First-principles data

At the an independent-particle absorption spectrum (r2SCAN, shifted to HSE06's gap) level, orthorhombic lead bismuth niobate (gap: HSE06, wavelength: 248, thickness: 500) shows a theoretical energy of the absorption threshold above the fundamental gap of 0.68 eV, a refractive index n (λ = 248 nm) of 3.29 and a double refraction for 248 nm light of 0.094.

According to r²SCAN, SrCa$_3$La$_2$Bi$_2$O$_{12}$ (space group P1) (gap: own, wavelength: 589, thickness: 500) has a theoretical energy of the absorption threshold above the fundamental gap of 0.25 eV, a theoretical Kane energy at the minimum direct band gap of 1.46 eV, a refractive index n (λ = 589 nm) of 2.05 and a double refraction for 589 nm light of 0.034.

According to an independent-particle absorption spectrum (r2SCAN+rVV10, shifted to HSE06's gap), Ca3Al2O6 (space group I4/mmm) has a theoretical energy of the absorption threshold above the fundamental gap of 1.17 eV, a double refraction for 589 nm light of 0.035 and a refractive index n (λ = 589 nm) of 1.81. As measured, Ca3Al2O6 (Pa-3) has a refractive index of 1.71 (at 589 nm, 298 K).

At the an independent-particle absorption spectrum (r2SCAN, shifted to HSE06's gap) level, SrCd$_3$O$_4$ (space group Cmmm) (gap: HSE06, wavelength: 589, thickness: 500) shows a theoretical energy of the absorption threshold above the fundamental gap of 0.81 eV, a refractive index n (λ = 589 nm) of 2.33 and a double refraction for 589 nm light of 0.015.

According to an independent-particle absorption spectrum (r2SCAN, shifted to HSE06's gap), Ga$_2$Se$_5$ (space group C2/m) has a theoretical energy of the absorption threshold above the fundamental gap of 0.49 eV, a double refraction for 589 nm light of 1.704 and a refractive index n (λ = 589 nm) of 3.89.

According to an independent-particle absorption spectrum (r2SCAN, shifted to G0W0's gap), MgGa$_2$SiN$_4$ (space group I$\bar{4}$2m) has a theoretical energy of the absorption threshold above the fundamental gap of 0.23 eV, a double refraction for 589 nm light of 0.019 and a refractive index n (λ = 589 nm) of 2.11.

At the an independent-particle absorption spectrum (r2SCAN+rVV10, shifted to G0W0's gap) level, MgHg$_2$CdTe$_4$ (space group I$\bar{4}$2m) shows a theoretical energy of the absorption threshold above the fundamental gap of 0.04 eV, a double refraction for 589 nm light of 0.020 and a refractive index n (λ = 589 nm) of 3.21.

At the an independent-particle absorption spectrum (r2SCAN+rVV10, shifted to G0W0's gap) level, kesterite copper zinc germanium sulfide (space group I$\bar{4}$) (gap: G0W0, wavelength: 248, thickness: 500) shows a theoretical energy of the absorption threshold above the fundamental gap of 0.10 eV, a refractive index n (λ = 248 nm) of 2.70 and a double refraction for 248 nm light of 0.287. In experiments on it, the refractive index is 2.65 (at 886 nm, variable-angle spectroscopic ellipsometry).

According to an independent-particle absorption spectrum (r2SCAN, shifted to HSE06's gap), BiAsO4 (space group P21/c) has a theoretical energy of the absorption threshold above the fundamental gap of 0.17 eV, a double refraction for 589 nm light of 0.078 and a refractive index n (λ = 589 nm) of 2.10. In the lab, BiAsO4 (P21/c) shows a refractive index of 2.2 (rooseveltite, at 589 nm).

At the an independent-particle absorption spectrum (r2SCAN, shifted to HSE06's gap) level, Cu$_3$ScSe$_3$ (space group R$\bar{3}$) (gap: HSE06, wavelength: 589, thickness: 500) shows a theoretical energy of the absorption threshold above the fundamental gap of 0.21 eV, a refractive index n (λ = 589 nm) of 3.94 and a double refraction for 589 nm light of 0.324.

At the an independent-particle absorption spectrum (r2SCAN, shifted to HSE06's gap) level, double perovskite lanthanum magnesium titanate shows a theoretical energy of the absorption threshold above the fundamental gap of 0.14 eV, a double refraction for 589 nm light of 0.027 and a refractive index n (λ = 589 nm) of 2.15.

At the an independent-particle absorption spectrum (r2SCAN, shifted to HSE06's gap) level, CuCdAlTe$_3$ (space group Cm) shows a theoretical energy of the absorption threshold above the fundamental gap of 0.26 eV, a double refraction for 589 nm light of 0.285 and a refractive index n (λ = 589 nm) of 3.16.

At the r²SCAN level, Al$_2$SiSe (space group I$\bar{4}$2d) (gap: own, wavelength: 589, thickness: 500) shows a theoretical energy of the absorption threshold above the fundamental gap of 0.69 eV, a theoretical Kane energy at the minimum direct band gap of 0.07 eV, a refractive index n (λ = 589 nm) of 3.28 and a double refraction for 589 nm light of 0.088.

According to an independent-particle absorption spectrum (r2SCAN, shifted to HSE06's gap), NaCl-type zinc sulfide (gap: HSE06, wavelength: 633, thickness: 500) has a theoretical energy of the absorption threshold above the fundamental gap of 2.72 eV, a refractive index n (λ = 633 nm) of 2.97 and a double refraction for 633 nm light of 0.000. Experimentally, ZnS (wurtzite, P63mc) has a size of the birefringence of 0.004 (single crystal, at 1400 nm). Experimentally, ZnS (β, F-43m) has a refractive index of 2.36 (single crystal, at 600 nm).

According to r²SCAN, cubic pyrochlore scandium pyrogermanate (gap: own, wavelength: 193, thickness: 500) has a theoretical energy of the absorption threshold above the fundamental gap of 0.12 eV, a theoretical Kane energy at the minimum direct band gap of 0.13 eV, a refractive index n (λ = 193 nm) of 2.26 and a double refraction for 193 nm light of 0.000. In the lab, Sc2Ge2O7 (C2/m) shows a refractive index of 1.847.

At the an independent-particle absorption spectrum (r2SCAN, shifted to HSE06's gap) level, Bi2Ti4O11 (space group C2/m) shows a theoretical energy of the absorption threshold above the fundamental gap of 0.65 eV, a double refraction for 589 nm light of 0.130 and a refractive index n (λ = 589 nm) of 2.44.

According to r²SCAN, Cu2SiTe3 (space group Cc) (gap: own, wavelength: 589, thickness: 500) has a theoretical energy of the absorption threshold above the fundamental gap of 0.14 eV, a theoretical Kane energy at the minimum direct band gap of 2.50 eV, a refractive index n (λ = 589 nm) of 3.29 and a double refraction for 589 nm light of 0.696.

According to an independent-particle absorption spectrum (r2SCAN, shifted to HSE06's gap), Mg$_2$RuH$_6$ (space group Fm$\bar{3}$m) has a theoretical energy of the absorption threshold above the fundamental gap of 0.88 eV, a double refraction for 589 nm light of 0.000 and a refractive index n (λ = 589 nm) of 2.23.

At the an independent-particle absorption spectrum (r2SCAN, shifted to HSE06's gap) level, KScGe$_2$O$_6$ (space group C2/c) shows a theoretical energy of the absorption threshold above the fundamental gap of 0.34 eV, a double refraction for 589 nm light of 0.052 and a refractive index n (λ = 589 nm) of 1.78.

According to an independent-particle absorption spectrum (r2SCAN, shifted to HSE06's gap), BaTi$_6$O$_{13}$ (barium hexatitanate) (space group P$\bar{1}$) (gap: HSE06, wavelength: 589, thickness: 500) has a theoretical energy of the absorption threshold above the fundamental gap of 0.12 eV, a refractive index n (λ = 589 nm) of 2.34 and a double refraction for 589 nm light of 0.061.

At the an independent-particle absorption spectrum (r2SCAN, shifted to HSE06's gap) level, Li$_2$TiTeO$_6$ (space group P2/c) shows a theoretical energy of the absorption threshold above the fundamental gap of 0.39 eV, a double refraction for 589 nm light of 0.175 and a refractive index n (λ = 589 nm) of 2.02.

According to r²SCAN, WO$_3$ (tungsten trioxide) (space group P2$_1$/c) (gap: own, wavelength: 589, thickness: 500) has a theoretical energy of the absorption threshold above the fundamental gap of 0.56 eV, a theoretical Kane energy at the minimum direct band gap of 0.00 eV, a refractive index n (λ = 589 nm) of 2.39 and a double refraction for 589 nm light of 0.185. In the lab, WO3 (amorphous) shows a refractive index of 2.5 (film, at 500 nm, effective index, CVD at 200 C on Si(111), as-deposited, possibly off-stoichiometric, ellipsometry).

At the an independent-particle absorption spectrum (r2SCAN, shifted to HSE06's gap) level, Ag$_2$CdSiTe$_4$ (space group I$\bar{4}$) shows a theoretical energy of the absorption threshold above the fundamental gap of 0.06 eV, a double refraction for 589 nm light of 0.019 and a refractive index n (λ = 589 nm) of 3.48.

According to an independent-particle absorption spectrum (r2SCAN, shifted to HSE06's gap), Bi$_2$SeS$_2$ (space group Pnma) has a theoretical energy of the absorption threshold above the fundamental gap of 0.20 eV, a double refraction for 589 nm light of 0.802 and a refractive index n (λ = 589 nm) of 4.07.